DFT results

Formula; Symmetry; System; Functional; Remark; Total magnetic moment per atom [μB/atom]; experiment
vanadium disulfide; R3m; uniaxially strained by -3.6% along [1-100]; PBEsol+SOC; -; 0.22; -
LaCoNiP2; I-4m2; +2% biaxial strain in (001), no Poisson relaxation; GGA-PBEsol; -; 0.21; -
Ti6WO12; R-3; -; MS1; -; 0.32; -
χ-WCo3; -; under biaxial strain of +1.5% in the (10-10) plane; BEEF-vdW; -; 0.24; -
AgNi5; Pmmm; -; optB88-vdW; -; 0.45; -
LuMnNiGe2; I-4m2; -; AM05; -; 0.32; -
gamma′-trinickel aluminide; Pm-3m; uniaxially strained by +2% along [001]; revTPSS; -; 0.20; unstrained Ni3Al (Pm-3m): saturation moment per atom 0.0563 μB (magnetization measurement)
tetragonal molybdenum dioxide; -; -; r²SCAN; -; 0.67; -
VPt2Al; Fm-3m; -; LDA; -; 0.44; -
Mn5Ge; P-3m1; -; LDA; -; 0.25; -
ordered Mn3In0.5Ga0.5C; Fm-3m; uniaxially strained by +2% along [001]; LDA; -; 1.29; -
SmBi2O4Cl; P4/mmm; -; HSE; -; 0.62; -
Cs2MnF2Cl4; I4/mmm; -; r²SCAN; -; 0.33; -
GdTeCl; P4/nmm; -; rMS-RPBEl; -; 2.33; -
VPb2I6; C2/m; on the lattice of VSn2I6; rVV10; -; 0.33; -
cubic Mn2RuSn; F-43m; -1.5% biaxial strain in (111), no Poisson relaxation; GGA-PBEsol; doubtful; 0.50; -
Fe2P2O7; C2/m; -; rMS-RPBEl; -; 0.73; -
Mn8SeTe7; P3m1; on the lattice of Zn8SeTe7; r²SCAN; -; 2.50; -
copper chromium diselenide; R3m; at 5 GPa; HSE12; -; 0.75; -
TiAg3; P63/mmc; +2% biaxial strain in the (0001) plane, other dimensions held; PBEsol+SOC; -; 0.26; -
CaMnSi2O6; R-3; -; LC-ωPBE; -; 0.50; -
Ba2RuTaO6; Fm-3m; -; PBEsol+U+SOC; -; 0.10; -
B2 cobalt monosilicide; -; under biaxial strain of -1.5% in the (001) plane; MVS; -; 0.35; -
Fe2NiSi; Imm2; -; HSE; -; 1.50; Fe2NiSi (inverse Heusler, Hg2CuTi type, F-43m): saturation moment per atom 1.025 μB (SQUID magnetometry)
ordered CsVBr2.5Cl0.5; Amm2; -; HISS; not the ground state; 0.60; -
CoPdNi4; P3m1; -; LDA; -; 0.73; -
MnSnO3; R-3; on the lattice of MgSnO3; PBEsol+SOC; -; 1.00; -
TiAg; Pmma; -; LDA; -; 0.29; -
TiV; Cmmm; on the lattice of TiNb; r²SCAN; -; 1.47; -
BaCu3O4; Cmmm; +1.5% uniaxial strain along [001]; GGA-PBEsol; -; 0.05; -
Gd2O3; R-3c; -; HSE; -; 2.80; -
iron monoaluminide; Pm-3m; -; HSEsol; -; 0.43; -